Simulation summary

In experiments on bulk La2S3 (γ, Th3P4-defect structure, I-43d), the optical gap is 2.9 eV. PBEsol+D3 gives the alpha-lanthanum sulfide(010) surface (8.2 Å thick film) a calculated direct gap Eg,dir of 1.607 eV.
PBEsol+D3(BJ) predicts that neutral hydrogen at an interstitial site in L12 Ag3In (32-atom host supercell, In-rich regime) (remark: doubtful: it includes the strain energy of another functional's geometry) has a formation enthalpy of 0.61 eV.
WC gives a (100) film of TaWMo (slab thickness of about 8 Å, indexed in the ordered cell, Mo atoms nearest the surface replaced with Re) a near-Fermi-level density of states (DOS, window half-width ≈ 0.2 eV) of 1.001 states/eV per atom.
PBEsol predicts that a hafnium atom occupying a scandium lattice site (site 1 of 2) in Sc2TaNbO8 [P2] (1 of 4 replaced) has a net magnetic moment of the simulation cell (spin only) of 0.999 Bohr magnetons and a maximum local spin moment of 0.301 Bohr magnetons.
r2SCAN predicts that Ni4SiGe3 [P21/m] has a V/N of 12.9 A^3/atom.
optB88-vdW gives a sheet of Al2SeS [P63mc] (1 monolayer) (remark: doubtful) an E_vac − E_VBM of 6.38 eV.
PET-OMat-S (machine-learned potential) gives neutral antisite nickel on the iron sublattice (next to 6 Fe and 6 Ni) in NiFe [Fmmm] (32-atom host supercell, Ni-rich regime) a formation enthalpy of -0.27 eV.
vdW-DF2 predicts that the MnSiSb2(11-20) surface [P3m1] (4.0 Å thick film) (remark: doubtful: it includes the strain energy of another functional's geometry) has a surface energy per unit area of 0.48 J m⁻².
PBEsol predicts that the neutral silicon self-interstitial in HfGeSi4N8 [I-4] (relative to the pure elements, supercell of 28 atoms) has a formation enthalpy of 3.34 eV.
rVV10 predicts that Sn3WS4Se4 [P-6m2] has a ρ_calc of 5.801 g/cm³, an avg. NN distance rNN of 2.684 Å, a unit cell dimension a of 3.619 Å, a c-axis length of 24.84 Å, an average distance from W to its 6 nearest neighbors of 2.552 Å and an average distance from Sn to its 6 nearest neighbors of 2.729 Å.
PET-MAD-S 1.6 (machine-learned potential) predicts that the (11-20) surface of WMoC2 [P-6m2] (4.3 Å film) has a surface energy per unit area of 3.77 J m⁻².
PBEsol gives the (010) surface of PtPdZn2 [Cmcm] (8.1 Å film) a work function of 4.67 eV.
In the lab, SnSSe (alloy, P-3m1) shows a band gap of 1.59 eV (nanostructure, diffuse reflectance). HSE06 gives an arsenic atom occupying a selenium lattice site in Janus SnSSe (As doping level: 16.7%) a calculated largest Eg near the Fermi energy of 0.717 eV and a calculated energy separation between the highest filled and lowest empty states of 0.000 eV.
RPBE predicts that the Zr3CN2(10-10) surface [P-3m1] (5.6 Å thick film) has a calculated VBM–CBM gap of 0.00 eV.
PBE gives the K2HCl(11-20) surface [R-3m] (4.3 Å thick film) a calculated direct gap Eg,dir of 3.144 eV.
PBE+D3(BJ) gives ZrTiSe4 [P2/m] a unit cell dimension a of 5.924 Å, a length of lattice vector b of 3.613 Å, a c-axis length of 6.265 Å, a ρ_calc of 5.634 g/cm³, an avg. NN distance rNN of 2.586 Å and a conventional unit cell angle β of 90.09 deg.
PBE gives a neutral indium vacancy in InAlSe3 [R3c] (simulation box of 30 atoms) an average outward relaxation of the first-neighbor shell around the defect of -0.100 Å and a maximum host-atom displacement Δr_max of 0.168 Å.
PBEsol gives the CaSrF4(11-20) surface [R-3m] (5.9 Å thick film) an avg. NN distance rNN of 2.327 Å, a slab thickness between the outermost nuclei of 4.036 Å and a shortest interatomic distance of 2.252 Å.
When GaSe (P-6m2) is measured, the smallest direct gap is 2.13 eV (10 K, quoted from Cingolani 1988). LDA predicts that GaSe (gallium selenide) [C2/m] has a calculated direct gap Eg,dir of 1.359 eV.
PBEsol gives a neutral N vacancy (next to 2 Ti and 4 Zr) in TiZrN2 [P4/mmm] (32-atom cell, from the pure elements) a formation enthalpy of 3.34 eV.
WC predicts that AgInTe2 (silver indium telluride) [R3m] has a near-Fermi-level density of states (DOS, window half-width ≈ 0.2 eV) of 0.184 states/eV per atom and an avg. Fermi velocity vF of 3.246 10⁵ m/s.
HSE03 predicts that a neutral phosphorus vacancy in a sheet of MnPS3 (manganese phosphorus trisulfide) (simulation box of 30 atoms) (remark: not the ground state; doubtful: the step to a band edge, which was taken from another method's bands, may not hold here) has an E_vac − E_VBM of 6.02 eV.
LDA predicts that the W2CoB2(100) surface [Immm] (6.3 Å thick film) has a work function of 5.00 eV.
MACE-MPA-0 (machine-learned potential) predicts that the neutral germanium self-interstitial in zincblende SiGe (54-atom host supercell, Ge-rich regime) has a formation enthalpy of 2.58 eV.
PBEsol gives LiAg2NbS4 [P-42m] a static dielectric constant of 5.0.
PBEsol predicts that a sheet of Bi2Se3 (bismuth selenide) has a unit cell dimension a of 4.111 Å, an avg. NN distance rNN of 2.885 Å, a thickness between the outermost atoms of 6.977 Å and an average distance from Bi to its 6 nearest neighbors of 2.949 Å.
As measured, Ti3In (P63/mmc) has a = 5.92 Å (D0_19 (Ni3Sn type), 298 K, X-ray diffraction). PBEsol predicts that D019 Ti3In [P63/mmc] has a unit cell dimension a of 5.829 Å, a c-axis length of 4.729 Å, a ρ_calc of 6.168 g/cm³, an avg. NN distance rNN of 2.891 Å and a shortest interatomic distance of 2.884 Å.
PBEsol predicts that the Cd3Zn2S5(010) surface [Cm] (6.0 Å thick film) has a calculated VBM–CBM gap of 1.93 eV.
r2SCAN+rVV10 gives the Re3Ir(100) surface [I4/mmm] (7.7 Å thick film) a work function of 4.97 eV.
LDA gives a phosphorus atom occupying a tellurium lattice site (site 2 of 5) in Mo4Se3Te5 [Pm] (P doping level: 20%) a near-Fermi-level density of states (DOS, window half-width ≈ 0.4 eV) of 0.347 states/eV per atom.
PBE predicts that a neutral S interstitial in Cd3Hg2S4Se [Cm] (30-atom cell, from the pure elements) has a formation enthalpy of 1.35 eV.
PBEsol gives neutral carbon at an interstitial site in Al2Cu [P-3m1] (simulation box of 27 atoms) a near-Fermi-level density of states (DOS, window half-width ≈ 0.4 eV) of 0.287 states/eV per atom.